First-principles data

Formula; Symmetry; System; Functional; Remark; Result; experimental value
Hg1 Ni2 Sc3; P4/mmm, no. 123; -; PBEsol; -; electronic DOS in a window of about ±0.2 eV centered on the Fermi energy 0.728 states/eV per atom; -
Cu1 Hf1 P1 Si1; P4/nmm, no. 129; -; GAM; -; formation enthalpy -0.58 eV per atom; -
Bi1 Lu1 Y1; P4/nmm, no. 129; at the lattice parameters of YLuSb; r2SCAN; -; "mean NN distance 3.123 Å; avg. NN distance at the Bi site (9 neighbors) 3.188 Å"; -
Pd5 Sn1; C2/m, no. 12; at the lattice parameters of Au₅Sn; OFR2; -; electronic DOS in a window of about ±0.2 eV centered on the Fermi energy 0.771 states/eV per atom; -
Co2 Mn1 Ni6; C2/m, no. 12; -; MACE-MPA-0 (machine-learned potential); -; softest optical mode frequency at q = 0 (negative if unstable) 124.6 1/cm; -
tetrataenite (NiFe); -; +2.25% strain applied along the [110] axis; r2SCAN; -; net spin moment 1.77 μB per atom; unstrained NiFe (alloy, Fm-3m): saturation moment per atom = 1.64 μB (magnetic induction)
Ba3 S1 Si1; Imma, no. 74; -; SG4; -; "hole effective mass (harmonic mean over directions) 0.534 m_e; arithmetic mean of the Voigt and Reuss shear moduli 10.11 GPa; polycrystalline Young's modulus (Hill) 27.16 GPa; ν (Hill average) 0.344; longitudinal wave velocity of the polycrystalline aggregate 3.233 km s⁻¹"; -
Fe5Ge3; I4/mcm; -; BEEF-vdW; doubtful: it includes the strain energy of another functional's geometry; formation enthalpy -0.01 eV per atom; -